Crystal; Symmetry; Case; Functional; Atomic volume [Å³ per atom]; experiment
Pt3PdSi4; Pm, monoclinic; (100) in-plane biaxial strain of +2.4%; SevenNet-l3i5 (machine-learned potential); 16; -
GaAlN2; P3m1; -; PBEsol; 11; -
ordered WGe0.25Si1.75; Pm, monoclinic; -; PET-OMat-S (machine-learned potential); 14; -
MnCuAsBr; P3m1; at 4 GPa; PBEsol; 17; -
CaY2SnS6; P-6m2, hexagonal; -; PBE; 26; -
MnCr2O4; F-43m, cubic; (001) in-plane biaxial strain of -2%; rigid-ion Morse (force field); 11; unstrained MnCr2O4 (Fd-3m): volume = 10.72 Å³/atom (diffraction)
anatase-type SnO2; I41/amd, tetragonal; uniaxial strain ε = +3% along [001]; PET-OMat-S (machine-learned potential); 14; unstrained SnO2 (P42/mnm): volume = 11.92 Å³/atom (diffraction)
ordered Hf0.5Zr0.5O2; P-4m2, tetragonal; (001) in-plane biaxial strain of +1.6%; PET-OMat-S (machine-learned potential); 12; -
In2NSb; P3m1, trigonal; -; r2SCAN; 23; -
YSc4GaN6; Cmmm; +1.6% biaxial strain in the (010) plane; r2SCAN; 12; -
SnSi2CGe2; Imm2, orthorhombic; (001) in-plane biaxial strain of -1.2%; PBEsol; 19; -
TaAl; P-6m2, hexagonal; -; PET-OMAD-S (machine-learned potential); 17; -
BaZn2CTe; P3m1; -; PBE; 23; -
ordered Sn0.75Si0.25O2; R-3, rhombohedral; (10-10) in-plane biaxial strain of -1.5%; PET-OMat-S (machine-learned potential); 10; -
GeSiN2; R3m; -1% biaxial strain in the (0001) plane; LDA; 13; -
ordered Ge0.5Si0.5S2; I-4, tetragonal; -; PBEsol; 23; -
PtSi; Pm-3m, cubic; external pressure of 12 GPa; PBEsol; 13; PtSi (Pnma) at ambient pressure: volume = 14.95 Å³/atom (diffraction)
TaMoRu3Co3; Pm, monoclinic; -; PBE; 13; -
Ga4PAs2Sb; Pmm2, orthorhombic; -; GFN1-xTB (tight binding); 25; -
InAlAsSb; P3m1, trigonal; -; LDA; 28; -
Al4TiC4; P-3m1, trigonal; -; SevenNet-0 (machine-learned potential); 11; -
Mg2Co3Pt3C2; P-4m2, tetragonal; -; MACE-MPA-0 (machine-learned potential); 13; -
CoCuSnBi; P3m1, trigonal; -; rSCAN; 19; -
KBaFe4As4; C2/m; +0.75% biaxial strain in the (100) plane; PBEsol; 19; -